Formula, Space group, Case, Method, Theoretical smallest direct gap [eV], experimental value
SnSSe, "P2/m, No. 10", [001] axis strained uniaxially by +1%, r²SCAN+D3(BJ)-ATM, 1.356, -
ordered GaSe0.5S0.5, -, "two-dimensional (2D) nanosheet, under an in-plane biaxial strain of +3%", PBE+D3(BJ), 1.677, -
cubic ZrO2, -, -, HSE06@PBE, 5.713, "ZrO2 (monoclinic, P21/c): smallest direct gap 5.3 eV (electron energy loss spectroscopy)"
α-GeTe, R3m, +3% biaxial strain in the (0001) plane, r²SCAN+rVV10, 0.698, -
CdI2-type HfS2, -, "ε = +2% along [1-100], all other strain components zero", GLLB-SC, 2.777, -
Cs2LiIrC6N6, "Fm-3m, No. 225", biaxially strained by +1.2% in the (001) plane, GGA-PBEsol, 5.586, -
wurtzite GaAs, -, -, GGA-PBEsol, 0.429, "GaAs (zincblende, F-43m): band gap 1.43 eV"
stishovite (SiO2), P42/mnm, -, r2SCAN meta-GGA, 6.513, "optical gap 8.75 eV (single crystal, 290 K, optical absorption threshold)"
CdZn6O7, "Imm2, No. 44", lattice parameters set to MgZn6O7 values, GGA-PBE, 0.427, -
AlPO4, "I-42m, No. 121", -, HSE06 hybrid DFT, 7.697, -
delafossite CuInO2, "R-3m, No. 166", -, GGA-PBEsol, 0.691, -
CdBi4Te7, "P-3m1, No. 164", lattice parameters set to GeBi4Te7 values, HSE06@PBE, 0.682, -
BC2N, P2221, -, DFT-LDA, 2.064, -
open-framework Si (Si24), -, under 8 GPa pressure, HSE06@PBE, 0.971, "Si (Cmcm) at ambient pressure: smallest direct gap 1.51 eV (single crystal, optical absorption)"
ordered InSe0.75S0.25, "P3m1, No. 156", -, PBE0, 1.769, -
NaNbO2S, "P4/mmm, No. 123", under 20 GPa pressure, GGA-PBEsol, 0.813, -